Within r2SCAN+rVV10, Cd1 Cl6 Ir1 (C2) is found to have an atomic volume of 24.4 A^3/atom.
Within r2SCAN, CmS2 (P2_1/c) is found to have an atomic volume of 21.3 A^3/atom.
PdAu3Sn4 (P2/c) was studied in r2SCAN, where its atomic volume equals 21.7 A^3/atom.
Within r2SCAN, Ca3 In3 Ir2 (Pnma) is found to have an atomic volume of 24.6 A^3/atom.
Co1 Rh4 (R-3m) was studied in r2SCAN, where its atomic volume equals 13.3 A^3/atom.
Within r2SCAN, Cu1 Ga4 Ir3 Y2 (P-4m2) is found to have an atomic volume of 17.6 A^3/atom.
Within r2SCAN, MnFePd3 (C2/m) is found to have an atomic volume of 14.4 A^3/atom.
Within r2SCAN, Co1 Sc3 (Cmcm) is found to have an atomic volume of 20.6 A^3/atom.
C10H10O2S2 (P2_1) was studied in r2SCAN+rVV10, where its atomic volume equals 9.9 A^3/atom. In experiments on it, the volume is 10.77 Å³/atom (293 K, diffraction).
Within r2SCAN, NbV6W2 (P-1) is found to have an atomic volume of 14.6 A^3/atom.
Ni3AlGe (P-1) was studied in r2SCAN, where its atomic volume equals 11.7 A^3/atom.
Within r2SCAN, Mn1 Ru1 Si2 Y2 (P-4m2) is found to have an atomic volume of 18.9 A^3/atom.